{"formula": "cubic GaIn8Ag3", "sg": "#221", "xc": "r²SCAN, for the best-conducting or the mean polarisation", "lowest plasmon energy for the electric field along the most conductive direction or averaged over directions [eV]": 10.65}
{"formula": "rock-salt caesium iodide", "xc": "r2SCAN", "V/N [Å³ per atom]": 59, "experimental value": "CsI (Pm-3m): volume 47.62 Å³/atom (diffraction)"}
{"formula": "TiO2-OI", "sg": "Pbca", "xc": "HSE06, on the structure from r²SCAN", "HSE06 electronic dielectric constant": 6.26, "experimental value": "TiO2 (rutile, P42/mnm): electronic permittivity 7.37 (weighted mean over directions)"}
{"formula": "rhombohedral GaGeCN", "sg": "#160", "case": "temperature: 300", "xc": "Boltzmann equation in r²SCAN", "Tr(κ_L)/3 (r2SCAN, T = 300 K) [W/m·K]": 155.7, "lattice thermal conductivity along the least conductive direction at 300 K (BTE, r2SCAN) [W/m·K]": 150.52, "ratio of κ_L in the most conductive direction to that in the least conductive at 300 K (Boltzmann transport, r²SCAN)": 1.05, "average phonon linewidth-to-frequency ratio at 300 K from the Boltzmann transport equation with r2SCAN [%]": 0.20, "relative coherence contribution to the lattice thermal conductivity at 300 K (BTE, r2SCAN) [%]": 0.00}
{"formula": "cubic AgSi4As3", "sg": "#215", "xc": "r2SCAN", "V/N [Å³ per atom]": 22}
{"formula": "orthorhombic Sb2Te3 (diantimony tritelluride)", "sg": "#62", "xc": "r²SCAN+rVV10", "crystal density [g/cc]": 6.02, "cohesive energy per atom [eV/atom]": 2.73, "experimental value": "Sb2Te3 (R-3m): density 6.488 g/cm³, cohesive energy 2.53 eV per atom (heats of formation)"}
{"formula": "orthorhombic TiMnO4", "sg": "#65", "xc": "r²SCAN+U, at 300 K with vibrations", "atomic volume at 300 K with phonon contributions (r2SCAN+U) [Å³ per atom]": 9.97}
{"formula": "ZrBr2", "sg": "P63/mmc", "case": "temperature: 300", "xc": "r²SCAN+rVV10", "lattice contribution to the c-axis thermal conductivity at 300 K from Boltzmann transport theory at the r2SCAN level [W/m·K]": 1.50}
{"formula": "tetragonal In3AgSb2Te2", "sg": "#115", "xc": "r²SCAN+rVV10", "crystal density [g/cc]": 5.79, "energy relative to the most stable decomposition products [meV per atom]": 12, "cohesive energy per atom [eV/atom]": 2.97}
{"formula": "TlBiHf2(BO3)4", "sg": "P-1", "xc": "HSE06", "theoretical E_g [eV]": 4.5}
{"formula": "monoclinic MoB2O6", "sg": "#5", "case": "(310) surface plane", "xc": "r2SCAN", "remark": "perhaps lowered by a distortion", "surface energy γ [J m-2]": 0.9}
{"formula": "rhombohedral Nb6Zr", "sg": "#148", "case": "(10-11) surface plane", "xc": "r2SCAN", "surface energy γ [J m-2]": 2.2}
{"formula": "cubic AlCu3Li8Si4", "sg": "#215", "xc": "r2SCAN", "magnetic moment per atom [μB/atom]": 0.0}
{"formula": "Hf3Ti", "sg": "P-6m2", "xc": "r2SCAN", "transport spin polarisation P_t (negative for minority spin) [%]": 13, "smallest principal plasma frequency [eV]": 2.76, "maximum plasma frequency over all directions [eV]": 2.86, "resistivity–mean free path product [10⁻¹⁶ Ω m²]": 20.6, "best-axis ρλ product [10⁻¹⁶ Ω m²]": 20.2, "ρλ figure of merit along the least favorable axis [10⁻¹⁶ Ω m²]": 20.9}
{"formula": "orthorhombic NiBaO2", "sg": "#63", "case": "temperature: 600, bands: hse06, carriers: holes, doping: 19", "xc": "AMSET without the carriers' screening of phonons (r²SCAN's bands fitted to HSE06's, with spin-orbit coupling)", "AMSET-calculated hole mobility μ_h at 600 K [cm²/Vs]": 1, "hole mobility μ_h at 600 K along the second-highest-mobility axis (AMSET) [cm²/Vs]": 0.0, "relative contribution of polar optical phonons to hole scattering in the pure crystal at 600 K [%]": 96, "intrinsic hole–polar-phonon scattering rate at 600 K [per ps]": 1194.6, "AMSET-calculated mobility at 600 K for a hole concentration of 10¹⁹ cm⁻³ [cm²/Vs]": 1, "AMSET electrical conductivity at 600 K for a hole concentration of 10¹⁹ cm⁻³ [S/cm]": 1}
{"formula": "tetragonal SnAl2ZnN4", "sg": "#82", "xc": "r2SCAN", "magnetic moment per atom [μB/atom]": 0.0}
{"formula": "stibnite diantimony trisulfide", "sg": "#62", "xc": "AMSET without the carriers' screening of phonons (r²SCAN's bands fitted to HSE06's, with spin-orbit coupling)", "relative contribution of polar optical phonons to hole scattering in the pure crystal at 600 K [%]": 95, "best-to-worst-axis S²σ ratio at 600 K from AMSET, at the hole concentration that maximises the best-axis S²σ": 4.2, "maximum p-type power factor along the best axis at 600 K from AMSET [μW/(cm K²)]": 7.5, "AMSET electrical conductivity at 600 K for a hole concentration of 10¹⁹ cm⁻³ [S/cm]": 6, "AMSET-calculated mobility at 600 K for a hole concentration of 10¹⁹ cm⁻³ [cm²/Vs]": 4}
{"formula": "TiNbRu2", "sg": "P4/mmm", "case": "(114) surface", "xc": "PBEsol", "surface energy γ [J m-2]": 2.7}
{"formula": "rhombohedral ordered Mg0.5Zn0.5O", "sg": "#166", "case": "temperature: 300", "xc": "Boltzmann equation in PET-MAD, on a structure that the potential relaxed and DFT didn't", "directionally averaged lattice contribution to the thermal conductivity at 300 K (MLFF + BTE) [W/m·K]": 11.79, "largest principal value of the lattice thermal conductivity tensor at 300 K (machine learning interatomic potential, phonon BTE) [W/m·K]": 12.54, "Boltzmann-transport lattice thermal conductivity κ_l along the poorest-conducting direction at 300 K from a machine-learned force field [W/m·K]": 10.28, "ratio of κ_L along the most conductive direction to that along the least conductive at 300 K (Boltzmann transport, ML interatomic potential)": 1.22, "isotropic average of κ_l at 300 K in the absence of isotopic disorder (MLFF-based Boltzmann transport calculation) [W/m·K]": 12.08, "avg. phonon linewidth/frequency (300 K, BTE, ML potential) [%]": 2.85}
{"formula": "GaSiTe", "sg": "R-3m", "xc": "DD-r²SCANH with spin-orbit coupling", "bandgap difference (lowest direct − fundamental, DD-r2SCANH) [eV]": 0.46}
{"formula": "orthorhombic InSbS", "sg": "#62", "xc": "r²SCAN+rVV10", "shear modulus [GPa]": 20, "elastic modulus [GPa]": 49}
{"formula": "monoclinic GaVO4 (gallium orthovanadate)", "sg": "#12", "xc": "r²SCAN+U", "K_0 [GPa]": 162}
{"formula": "IrB", "sg": "F-43m", "xc": "r²SCAN+rVV10", "magnetic moment per atom [μB/atom]": 0.0}
{"formula": "trigonal SOF7B", "sg": "#156", "xc": "HSE06", "theoretical min. direct gap [eV]": 6.34}
{"formula": "Y2ZrO5", "sg": "Cmcm", "case": "temperature: 300", "xc": "r2SCAN", "lattice contribution to the c-axis thermal conductivity at 300 K from Boltzmann transport theory at the r2SCAN level [W/m·K]": 13.53}
{"formula": "YOsBeB", "sg": "Pna21", "case": "temperature: 300", "xc": "r2SCAN", "lattice contribution to the c-axis thermal conductivity at 300 K from Boltzmann transport theory at the r2SCAN level [W/m·K]": 16.94}
{"formula": "trigonal Tc2SnO8", "sg": "#147", "xc": "vdW-DF3-opt2", "V/N [Å³ per atom]": 19}
{"formula": "Be2B2O5", "sg": "Cc", "case": "temperature: 300", "xc": "Boltzmann equation in PET-MAD, on a structure that the potential relaxed and DFT didn't", "directionally averaged lattice contribution to the thermal conductivity at 300 K (MLFF + BTE) [W/m·K]": 80.86, "largest principal value of the lattice thermal conductivity tensor at 300 K (machine learning interatomic potential, phonon BTE) [W/m·K]": 95.50, "Boltzmann-transport lattice thermal conductivity κ_l along the poorest-conducting direction at 300 K from a machine-learned force field [W/m·K]": 70.94, "ratio of κ_L along the most conductive direction to that along the least conductive at 300 K (Boltzmann transport, ML interatomic potential)": 1.35, "isotropic average of κ_l at 300 K in the absence of isotopic disorder (MLFF-based Boltzmann transport calculation) [W/m·K]": 82.34, "avg. phonon linewidth/frequency (300 K, BTE, ML potential) [%]": 0.27}
{"formula": "Rb2SnTe4", "sg": "P21/c", "xc": "r²SCAN+rVV10", "V/N [Å³ per atom]": 43}
{"formula": "orthorhombic Sc3Se4", "sg": "#65", "xc": "r²SCAN+rVV10", "transparency bandwidth above the lowest plasmon energy [eV]": 0.08, "width of the energy window where the principal components of Re ε differ in sign [eV]": 0.04, "CIELAB chroma": 9, "L*": 59, "a* (redness/greenness)": -4, "CIE 1976 colour parameter b*": -8}
{"formula": "monoclinic ordered W0.5Mo0.5O3", "sg": "#6", "xc": "evGW0 from r²SCAN", "smallest direct gap from eigenvalue self-consistent GW0 [eV]": 4.40}
{"formula": "orthorhombic AlBe3AsTe3", "sg": "#31", "case": "(120) surface plane", "xc": "r2SCAN", "surface energy γ [J m-2]": 0.3}